Simulation summary

PtIn in C2/m, #12 was studied in r²SCAN, where its cell volume per atom equals 18.9 A^3/atom.
Within r²SCAN+U+rVV10, Mg3ZnCr8F48 in P-1, #2 is found to have a cell volume per atom of 11.8 A^3/atom.
Zr26TiO54 in Fm-3m, #225 was studied in r²SCAN, where its cell volume per atom equals 10.9 A^3/atom.
Sc5Se7 in C2/m, #12 was studied in r²SCAN, where its cell volume per atom equals 22.2 A^3/atom.
Within r²SCAN+rVV10, Hf10In3Sb3 in P-62m, #189 is found to have a cell volume per atom of 21.5 A^3/atom.
Within r²SCAN, Ca7Sn3O2 in Cmmm, #65 is found to have a cell volume per atom of 23.5 A^3/atom.
BaMn2Si2O7 in C2/c was studied in r²SCAN+U, where its cell volume per atom equals 13.8 A^3/atom.
Mo54O in P-4m2, #115 (spin polarization neglected) was studied in r²SCAN, where its cell volume per atom equals 15.5 A^3/atom.
ScRhAl in Pnma, #62 was studied in r²SCAN, where its cell volume per atom equals 16.9 A^3/atom.
BaPtIn2 in Cmcm was studied in r²SCAN, where its cell volume per atom equals 27.1 A^3/atom.
Mg7Hg8ZnO16 in C2/m, #12 was studied in r²SCANh, where its cell volume per atom equals 13.2 A^3/atom.
TlScS2 in P63/mmc, #194 was studied in r²SCAN, where its cell volume per atom equals 23.2 A^3/atom.
monoclinic iron germanide was studied in r²SCAN, where its cell volume per atom equals 14.2 A^3/atom. Experimentally, FeGe (P213) has a volume of 12.89 Å³/atom (diffraction).
Within HSE, Pr2GeP in P21/c, #14 is found to have a cell volume per atom of 28.1 A^3/atom.
Within r²SCAN, Y2Zn15Al2 in R-3m, #166 is found to have a cell volume per atom of 15.6 A^3/atom.
Within r²SCAN+rVV10, Sm3BiO6 in Ia-3 is found to have a cell volume per atom of 16.4 A^3/atom.
Sr4ZnSi3 in Pmm2, #25 was studied in r²SCAN, where its cell volume per atom equals 28.8 A^3/atom.
Within r²SCAN+rVV10, KNaTiO3 in C2/c, #15 is found to have a cell volume per atom of 14.0 A^3/atom.
U2Ir in C2/m, #12 was studied in r²SCAN, where its cell volume per atom equals 19.7 A^3/atom.
Within r²SCAN, Ru4Ir3 in P63/m, #176 is found to have a cell volume per atom of 13.8 A^3/atom.
Ho3Tl in Pm-3m, #221 was studied in r²SCAN, where its cell volume per atom equals 27.6 A^3/atom.
Within r²SCAN, Sc4CuAg2 in I4/mmm, #139 is found to have a cell volume per atom of 19.8 A^3/atom.
YInO3 (yttrium indium oxide) in P63cm, #185 was studied in HSE, where its cell volume per atom equals 13.9 A^3/atom. Measurements on it find a volume of 13.86 Å³/atom (diffraction).
Within r²SCAN, Zr5SiSb3 in P63/mcm is found to have a cell volume per atom of 21.0 A^3/atom.
CuHgInTe3 in C2221, #20 was studied in r²SCAN+rVV10, where its cell volume per atom equals 31.4 A^3/atom.
Mn3Al2Ge in P4/mmm, #123 was studied in r²SCAN, where its cell volume per atom equals 14.2 A^3/atom.
TlDyTe4 in P4/nbm, #125 was studied in r²SCAN+rVV10, where its cell volume per atom equals 32.7 A^3/atom.
Within r²SCAN, ZrPdSi in Pnma, #62 is found to have a cell volume per atom of 16.4 A^3/atom.
K2TcN3 in Cmcm, #63 was studied in r²SCAN, where its cell volume per atom equals 20.0 A^3/atom.
Al4SiO8 in C2/m, #12 was studied in r²SCAN, where its cell volume per atom equals 9.5 A^3/atom.
VO(PO4) (vanadyl phosphate) in P4/n, #85 was studied in r²SCAN, where its cell volume per atom equals 11.4 A^3/atom. Experimentally, VO(PO4) (Pnma) has a volume of 11.87 Å³/atom (diffraction).
Ga8BiAs7 in F-43m, #216 was studied in r²SCAN+rVV10, where its cell volume per atom equals 23.5 A^3/atom.